Simulation summary

Sc-Ru-Cu compound Sc2RuCu (Fm-3m); r2SCAN; lattice constant a 6.419 angstrom; density ρ 6.392 g/cm^3; nearest-neighbor distance averaged over all atoms 2.780 angstrom; mean Cu–neighbor distance (8 nearest neighbors) 2.780 angstrom
Mg-Ni-Al compound Mg2NiAl (P63/mmc); MACE-MPA-0 (machine-learned potential); polycrystalline shear modulus in the Voigt-Reuss-Hill approximation 41.99 GPa; Young's modulus (Voigt–Reuss–Hill average) 105.6 GPa; single-crystal elastic constant C11 137.8 GPa; single-crystal elastic constant C12 70.24 GPa; single-crystal elastic constant C13 32.01 GPa; single-crystal elastic constant C33 118.4 GPa
CsKAu2Cl8 (C2), 1 + 1 superlattice; LAK; harmonic mean of the directional hole effective masses 4.878 mₑ
cubic perovskite yttrium orthoaluminate; SevenNet-l3i5 (machine-learned potential); formation energy -3.2 eV/atom; vs measured: YAlO3 (perovskite, Pnma): formation enthalpy = -1813.4 kJ/mol (298 K)
scandium aluminum gallium nitride (Sc2AlGaN4) (Pm), (3,3) superlattice; PBEsol; density ρ 4.079 g/cm^3; nearest-neighbor distance averaged over all atoms 1.954 angstrom; lattice constant a 5.938 angstrom; b 3.341 angstrom; unit-cell parameter c 14.94 angstrom; lattice angle β of the conventional cell 90.01 degrees
Ge1 Nb5 Ru1 Si1 (Pmm2), (1,1) superlattice; HSE06; average volume per atom 16 Å³/atom
Al1 Cu2 In1 S2 Se2 (P1); optB88-vdW; electron effective mass m* 0.11 mₑ
gallium bismuth aluminum oxide (GaBiAl2O6) (R3), (2,2) superlattice; HSE06; average volume per atom 10 Å³/atom
Ta-Nb-In compound TaNb2In (P2/m), (1,1) superlattice; PBEsol; average volume per atom 19 Å³/atom
MnVFeSi (Pmm2), 2 + 2 superlattice; PBEsol (remark: doubtful); near-Fermi-level density of states (DOS, window half-width ≈ 0.4 eV) 1.069 states/eV per atom; spin polarization near the Fermi level 13.57 %; max. atomic spin moment ms 2.129 μB
NdPt2SiGe (I4mm), 1 + 1 superlattice; PBEsol+SOC; near-Fermi-level density of states (DOS, window half-width ≈ 0.4 eV) 1.712 states/eV per atom; max. atomic spin moment ms 2.997 μB; maximum absolute m_orb over all atomic sites 2.248 μB
S1 Se1 Zn2 (P4/nmm), (4,4) superlattice; r2SCAN; average volume per atom 18 Å³/atom
W (Im-3m); PBEsol; average volume per atom 16 Å³/atom; vs measured: volume = 15.85 Å³/atom (diffraction)
La2 N1 O1 Rh4 Si4 (P4/mmm), (1,1) superlattice; TM; near-Fermi-level density of states (DOS, window half-width ≈ 0.4 eV) 0.391 states/eV per atom
S1 Se1 Si1 (C2/m); rev-vdW-DF2; formation energy -0.6 eV/atom
Mg2 S1 Se3 Zn2 (Fmm2), (3,3) superlattice; PBEsol; electron effective mass m* 0.16 mₑ
Au-Cu-Ag-In compound Au8CuAgIn2 (Pmma), (2,2) superlattice; PET-OMat-S (machine-learned potential); average volume per atom 18 Å³/atom
Y2Co3Ru3Ni4 (P6/mmm), 2 + 2 superlattice; r2SCAN; near-Fermi-level density of states (DOS, window half-width ≈ 0.4 eV) 0.930 states/eV per atom; spin polarization near the Fermi level -36.93 %; max. atomic spin moment ms 1.829 μB
Nb-Co-Rh compound Nb6CoRh (Pm-3), (1,1) superlattice; PBEsol; formation energy -0.2 eV/atom
B19 TiAu; LDA (VWN) (remark: doubtful: the result may owe much to the strain of another method's geometry); net spin moment 0.2 μ_B/atom
delafossite silver gallium oxide (R-3m); HSE06; electron effective mass m* 0.36 mₑ
PtSe2 (Pa-3); r2SCAN; calculated energy band gap 0.0 eV; vs measured: PtSe2 (1T, P-3m1): band gap = 0.62 eV (film, bilayer, scanning tunneling spectroscopy)
ZrTl3Cd3 (R-3m), 1 + 1 superlattice; r²SCAN+rVV10+SOC; near-Fermi-level density of states (DOS, window half-width ≈ 0.4 eV) 0.347 states/eV per atom
nickel palladium boride (NiPdB) (P4/nbm), (2,2) superlattice; HSE06; near-Fermi-level density of states (DOS, window half-width ≈ 0.4 eV) 0.322 states/eV per atom
MnFeIr4Co2 (Pmmm), 2 + 2 superlattice; PBEsol (remark: not the ground state; doubtful); average volume per atom 12 Å³/atom
Ba-Au-Sn compound BaAuSn (Pnma); r2SCAN; average volume per atom 29 Å³/atom
Nb-Ni compound NbNi (Pmma); vdW-DF-cx; near-Fermi-level density of states (DOS, window half-width ≈ 0.4 eV) 0.993 states/eV per atom
Fe6RuIr (P-3m1), 2 + 2 superlattice; LAK; near-Fermi-level density of states (DOS, window half-width ≈ 0.4 eV) 1.171 states/eV per atom
Hf-Ti-In compound Hf2Ti2In (Pmmn), (2,2) superlattice; PET-OMat-S (machine-learned potential); formation energy -0.1 eV/atom
Ta-Nb-Fe-Pt compound Ta2Nb2FePt (Cmme), (1,1) superlattice; LDA; calculated energy band gap 0.0 eV
lanthanum yttrium iron carbide (LaYFe2C4) (P1), (1,1) superlattice; SevenNet-0 (machine-learned potential); incompressibility 151 GPa
zirconium titanium germanide (ZrTiGe4) (Amm2); PBEsol; formation energy -0.6 eV/atom